## rhombohedral GaSeTeTl (space group R3m, rhombohedral), isolated sheet, 4 monolayers
PBE+D3 results
remark: doubtful: it includes the strain energy of another functional's geometry
cleaving energy: 0.32 J/m2

## trigonal Al₆Cu₂Ru (space group P-3m1, trigonal), Fe(Ru) center, 1 of 4 replaced
MACE-MPA-0 (machine-learned potential) results
energy of substitution: 0.91 eV

## CSnTi₂ MAX phase, Pb(Sn) center, 1 of 8 replaced
MACE-MPA-0 (machine-learned potential) results
energy of substitution: 0.63 eV

## As4S3Se3 (space group Cm), sheet, 1 layer
LDA results
E_vac − E_VBM: 5.25 eV

## rhombohedral Bi2Se3 (space group R-3m), sheet, 1 layer
RPBE results
E_vac − E_VBM: 5.85 eV

## trigonal ordered Ga₀.₅Al₀.₅Bi (space group P3m1, trigonal), (11-20) surface, slab thickness = 11.2 Å
r2SCAN results
CBM depth below vacuum: 3.93 eV

## monoclinic ordered Sn₀.₅Ge₀.₅Se₂ (space group P2/m, monoclinic), isolated sheet, 2 monolayers
r²SCAN+D3(BJ) results
CBM depth below vacuum: 5.76 eV

## alpha-Si3N4 (space group P31c), O substituting for N (site 3 of 4), 1 in 16
PBE+D3(BJ) results
remark: doubtful: it includes the strain energy of another functional's geometry
energy of substitution: 0.95 eV

## orthorhombic Al₁₂NbTiW₂ (space group Fmmm, orthorhombic)
PBEsol results
DOS within ~0.4 eV of E_F: 0.322 states/eV per atom

## tetragonal Hf₂RhV (space group P4/mmm, tetragonal), (110) surface, slab thickness = 6.8 Å
PBEsol results
surface energy: 2.26 J/m2

## hexagonal vanadium disilicide, (0001) surface, slab thickness = 6.4 Å
LDA results
DOS within ~0.2 eV of E_F: 1.084 states/eV per atom
spin polarization ratio near the Fermi energy: -3.61 %
largest local spin magnetic moment μ_spin: 0.360 Bohr magnetons

## 2H-molybdenum(IV) telluride (space group P6₃/mmc, hexagonal), W(Mo) center, +1% (0001) epitaxial strain, dopant fraction 1/8
HSE06@PBE results
calculated widest band gap in the vicinity of the Fermi level: 1.055 eV
calculated occupied-unoccupied gap: 1.055 eV
experiment: undoped MoTe2 (2H, P63/mmc): band gap 1.0 eV

## trigonal CdNiSn₂ (space group P-3m1, trigonal)
PBEsol results
K_0: 81 GPa

## tetragonal ordered Hf₀.₂₅Zr₀.₇₅O₂ (space group P-4m2, tetragonal), Nb(Zr) center (site 2 of 2), 1 of 12 replaced
PBE results
remark: doubtful
largest local spin magnetic moment μ_spin: 0.728 Bohr magnetons

## rhombohedral InO₃Sc (space group R3c, rhombohedral)
r2SCAN results
C44: 76.88 GPa
Hill-averaged Poisson ratio: 0.317
polycrystalline longitudinal sound velocity: 7.091 km s⁻¹
speed of sound (shear waves, polycrystal): 3.673 km s⁻¹
θ_D from elastic constants: 531.4 K

## rhombohedral lithium hexafluorophosphate (space group R-3, rhombohedral), Nb(P) center, 1 of 4 replaced
PET-MAD-S 1.6 (machine-learned potential) results
energy of substitution: -3.15 eV